Computed values

DFT-LDA gives ordered Al$_{0.5}$Ga$_{0.5}$Te (Cm) a formation energy of -0.37 eV/atom.
SCAN gives GaAlBSb3 (C2221) a formation energy of 0.09 eV/atom.
DFT (PBEsol) gives ordered Hg$_{0.2}$Zn$_{0.8}$S (I-4m2) (remark: doubtful) a mean electronic relative permittivity of 6.855 and a long-wavelength refractive index (mean over directions) of 2.618.
HSE06 hybrid DFT gives MoNi (Pmma) a formation energy of 0.12 eV/atom.
DFT (PBEsol) predicts that Ag2Cu3In (P-62m) (remark: without LO-TO splitting) has a highest zone-center phonon of 210 cm-1.
HSE06 hybrid DFT predicts that O$_4$PbSr$_3$ (Amm2) (remark: without LO-TO splitting) has a highest zone-center phonon of 292 cm-1.
DFT (PBEsol) gives LiTaIrAl (F-43m) (+4.5% biaxial strain in the (001) plane, other dimensions held) a calculated band gap of 0.40 eV.
HSE06 hybrid DFT gives ordered MgSe$_{0.5}$Te$_{0.5}$ (R-3m) (P = 4 GPa) a calculated band gap of 1.17 eV.
r²SCAN+D3(BJ)-ATM predicts that carborundum (P3m1) (+3% isotropic strain within the (11-20) plane) has an energy relative to the unstrained cell of 32.38 meV/atom and a mean in-plane stress, positive in tension of 16.06 GPa.
DFT (PBEsol) gives gadolinium sesquioxide (C2/m) (with the lattice vectors of In$_2$O$_3$) (remark: without LO-TO splitting) a highest zone-center phonon of 696 cm-1. When unstrained Gd2O3 (Ia-3) is measured, the highest zone-centre phonon is 569 cm⁻¹ (powder, Raman).
r²SCAN+D3(BJ) predicts that Bi$_3$In$_3$S$_2$Se$_2$Te$_5$ (Cm) has an electron effective mass of 0.85 m_e.
r2SCAN meta-GGA predicts that Ra4SrO5 (I4/m) has a hole mass (harmonic mean over directions) of 0.933 m_e.
r2SCAN meta-GGA predicts that CdInGaSe2Te2 (C2) has a density of 5.353 g/cm³, a mean distance to the nearest neighbour of 2.550 Å, a lattice constant a of 8.574 Å, a lattice constant b of 11.46 Å, a lattice constant c of 6.158 Å and a β of the conventional cell of 133.3 °.
AM05 predicts that CGeSi$_2$ (P3m1) has a volume of 15.0 Å³/atom.
r2SCAN meta-GGA predicts that Ag$_2$BaF$_8$Ti (P2/m) (remark: doubtful) has an electron effective mass of 4.64 m_e.
HSE06 hybrid DFT gives Ag$_2$RuSc$_3$ (P4/mmm) a density of states within about 0.2 eV of the Fermi level of 0.509 states/eV per atom, a shear modulus (Hill average) of 43.49 GPa, a Young's modulus (Hill average) of 113.6 GPa, an elastic constant C11 of 178.7 GPa, an elastic constant C12 of 62.41 GPa and an elastic constant C13 of 71.97 GPa.